Simulation summary

RuCu₂Al (F4̄3m, no. 216) by SevenNet-0 (machine-learned potential) -> bulk modulus 167 GPa
alpha-Mg₃Bi₂ by DFT (PBE) -> bulk modulus 37 GPa [measured: bulk modulus 38.4 GPa (resonant ultrasound spectroscopy)]
Li₄PbSe₂I₂ (P4/mmm, no. 123) by PET-MAD-S 1.6 (machine-learned potential) -> bulk modulus 25 GPa
InGaAlP₃ (Imm2, no. 44) by SevenNet-0 (machine-learned potential) -> bulk modulus 72 GPa
Ba (Im-3m) by DFT (PBE) -> bulk modulus 9 GPa [measured: bulk modulus 10.3 GPa (300 K)]
Au (I4/mmm) by DFT (PBE) (remark: doubtful) -> bulk modulus 140 GPa [measured: Au (fcc, Fm-3m): bulk modulus 180 GPa]
Hf₂NbCN₂ (P3̄m1, no. 164) by SevenNet-0 (machine-learned potential) -> bulk modulus 304 GPa
GaInAsN (R3m) by PET-OMAD-S (machine-learned potential) -> bulk modulus 74 GPa
InMo (Pm-3m) by r2SCAN meta-GGA -> bulk modulus 160 GPa
bixbyite Y₂O₃ by MACE-MPA-0 (machine-learned potential) -> bulk modulus 137 GPa [measured: bulk modulus 146 GPa (powder, equation of state)]
Mo₂CrN₃ (Cmc2₁, no. 36) by PET-OMat-S (machine-learned potential) -> bulk modulus 291 GPa
LaTiSi (I41md) by MACE-MPA-0 (machine-learned potential) -> bulk modulus 72 GPa
PdPtNi₂ (P2/m, no. 10) by EAM (force field) -> bulk modulus 197 GPa
CaPd₅ (P6/mmm, no. 191), using the CaCu₅ cell parameters by CHGNet 0.3.0 (machine-learned potential) -> bulk modulus 311 GPa
Cd (Fm-3m), at 8 GPa by PBEsol+D3(BJ) -> bulk modulus 118 GPa [measured: Cd (P63/mmc) at ambient pressure: bulk modulus 46.7 GPa (298 K, isothermal)]
bcc Zr by MEAM (force field) (remark: doubtful: the cell is unstable against strain in DFT) -> bulk modulus 101 GPa [measured: Zr (hcp (alpha), P63/mmc): bulk modulus 92 GPa (300 K, XRD P-V-T data)]
NaCuSc2Te4 (P4/mmm) by PET-OMAD-S (machine-learned potential) -> bulk modulus 56 GPa
Li2VFeS4 (C2/m) by SevenNet-0 (machine-learned potential) -> bulk modulus 49 GPa
Sn₅C₃Ge₂ (P3m1, no. 156) by PET-MAD-S 1.6 (machine-learned potential) -> bulk modulus 41 GPa
ZrSiO₄ (Cmmm, no. 65) by DFT (PBEsol) -> bulk modulus 248 GPa [measured: ZrSiO4 (zircon, I41/amd): bulk modulus 227.9 GPa (single crystal, 298 K, adiabatic, nonmetamict)]
Pd₂Co₃ (R3̄m, no. 166) by MEAM (force field) -> bulk modulus 250 GPa
LuMg₃ (Pm3̄m, no. 221) by DFT (PBE) -> bulk modulus 41 GPa
CdHfO₃ (R3c, no. 161) by DFT (PBEsol) -> bulk modulus 183 GPa
ZnSnN₂ (P2₁/c, no. 14) by DFT-LDA -> bulk modulus 147 GPa